Task: estimate the AM05 result for monoclinic Ni1 Pt1 (C2/m, #12).
Answer: net spin moment 0.52 μB per atom
Experimentally, Ni0.5Pt0.5 (alloy, Fm-3m) has a saturation moment per atom of 0.22 μB (average moment per atom).

Task: estimate the DFT (PBEsol) result for orthorhombic Hf1 O3 Sr1 (Cmcm, #63) ((001)-plane biaxial strain: -1.5%).
Answer: volume 13.0 A^3/atom